DFT results

NbS2Se2Sn [P-3m1, No. 164], biaxially strained by +0.5% in the (0001) plane
functional: r2SCAN
D(E) averaged from about 0.2 eV below to about 0.2 eV above EF: 0.364 states/eV per atom

CrFeH [Pmma, No. 51], biaxially strained by +1.5% in the (100) plane
functional: r2SCAN
mean atomic volume: 7.8 Å³ per atom

Ca2N3Ta [C2/m, No. 12]
functional: PBEsol
mean atomic volume: 12.6 Å³ per atom

Ca8Cu [Fm-3m, No. 225]
functional: HSE06
remark: doubtful
D(E) averaged from about 0.2 eV below to about 0.2 eV above EF: 0.914 states/eV per atom

coloradoite (mercuric telluride), biaxially strained by -1% in the (110) plane
functional: LDA
mean atomic volume: 33.3 Å³ per atom
measured: unstrained HgTe (F-43m): volume = 33.50 Å³/atom (diffraction)

LuO8ScTa2 [P2, No. 3], biaxially strained by +0.75% in the (100) plane
functional: r2SCAN
remark: doubtful
directional harmonic mean hole mass ⟨1/mh*⟩⁻¹: 2.178 m₀

BaFGe [R-3m, No. 166]
functional: r2SCAN
density: 5.298 g cm⁻³
nearest-neighbor distance averaged over all atoms: 2.656 Å
unit-cell edge length a: 4.278 Å
c-axis length: 27.16 Å
mean distance between the Ge site and its first-shell neighbors: 2.647 Å

Ba2GeSe2S2 [P21/m], on the lattice of Ba2SiSe2S2
functional: PBEsol
remark: doubtful
directional harmonic mean hole mass ⟨1/mh*⟩⁻¹: 0.336 m₀

AgFePt2 [P4/mmm, No. 123]
functional: PBEsol
total magnetic moment per atom: 0.87 μB per atom

NaMnO2 (sodium manganese(III) oxide) [P-1, No. 2]
functional: PBEsol
mean atomic volume: 10.7 Å³ per atom
measured: NaMnO2 (C2/m): volume = 10.70 Å³/atom (diffraction)

AgCa2MoO6 [C2/m, No. 12]
functional: r2SCAN
mean atomic volume: 13.0 Å³ per atom

hexagonal La2O2S [P-3m1], -3% uniaxial strain along [1-100]
functional: PBEsol
calculated Eg^dir: 3.027 eV

C4H10S [P1, No. 1]
functional: HSE06+D3(BJ)
calculated Eg^dir: 5.263 eV
directional harmonic mean hole mass ⟨1/mh*⟩⁻¹: 4.189 m₀

Hf4N4W [I4/m, No. 87], biaxially strained by +2.4% in the (100) plane
functional: r2SCAN
remark: doubtful
energy difference ΔE with respect to the unstrained lattice: 21.70 meV atom⁻¹

C12F8N4S2 [C2/m, No. 12], at 4.5 GPa
functional: r2SCAN+D3(BJ)
remark: doubtful: the k-mesh, or the interpolation on it, may be too coarse
calculated electronic band gap: 0.00 eV

Cs2SnF6 (cesium hexafluorostannate(IV)) [Fm-3m, No. 225]
functional: PBEsol
mean atomic volume: 21.3 Å³ per atom

NaO6PbTi2 [C2/c, No. 15]
functional: r2SCAN
mean atomic volume: 15.0 Å³ per atom

Co5Fe2MnPt2 [P4/mmm, No. 123]
functional: r2SCAN
density: 11.46 g cm⁻³
nearest-neighbor distance averaged over all atoms: 2.490 Å
unit-cell edge length a: 2.842 Å
c-axis length: 15.28 Å
average nearest-neighbor distance at the 12-coordinate Co site: 2.627 Å

ordered GeTe0.5S1.5 [C2, No. 5]
functional: revTPSS
remark: doubtful
directional harmonic mean hole mass ⟨1/mh*⟩⁻¹: 0.710 m₀

Co5Hf4Mg [P4/mmm, No. 123]
functional: optB88-vdW
remark: doubtful: it includes the strain energy of another functional's geometry
E_form: -0.37 eV per atom

MoO6Sr3 [C2/m, No. 12]
functional: HSE06
calculated electronic band gap: 3.66 eV

AgCoCu2 [P2/m, No. 10]
functional: MACE-MPA-0 (machine-learned potential)
remark: without LO-TO splitting
highest optical phonon frequency at Γ: 236 cm^-1

CO2 (carbon dioxide) [Pbcn, No. 60], at 1.5 GPa
functional: HSE06+D3
remark: doubtful: two programs disagree under rVV10
directional harmonic mean hole mass ⟨1/mh*⟩⁻¹: 2.710 m₀

AsPt5Y [P4/mmm, No. 123]
functional: HSE06
calculated electronic band gap: 0.00 eV

C6H6Te6 [P2_1/c, No. 14]
functional: rVV10
remark: without LO-TO splitting
highest optical phonon frequency at Γ: 3017 cm^-1

GeW3 [Pm-3n, No. 223]
functional: r2SCAN
unit-cell edge length a: 4.969 Å
density: 16.89 g cm⁻³
nearest-neighbor distance averaged over all atoms: 2.558 Å

Fe3Sn [P6_3/mmc, No. 194], under biaxial strain of +1% in the (10-10) plane, other dimensions fixed
functional: PBEsol
calculated electronic band gap: 0.00 eV

Bi2GaSr [P4/mmm, No. 123]
functional: TM
E_form: -0.44 eV per atom

VPd3 [P63/mmc], +0.75% biaxial strain in the (0001) plane
functional: PBEsol+DMFT
max. long-lived d moment (PM state): 1.371 μB
largest equal-time local magnetic moment of any d shell: 2.300 μB
QP mass enhancement: 2.187

Mg2SiO4 [P-3m1], -1.6% biaxial strain in the (0001) plane
functional: r2SCAN
me*: 0.42 m₀

Ga2In [I4/mmm, No. 139], +1% uniaxial deformation along [100]
functional: HSE06
remark: doubtful: differences from other cells or methods may come from unequal k-meshes, smearings or other settings
mean atomic volume: 21.3 Å³ per atom

C3CdTi4 [P6_3/mmc, No. 194]
functional: PET-OMAD-S (machine-learned potential)
mean atomic volume: 12.3 Å³ per atom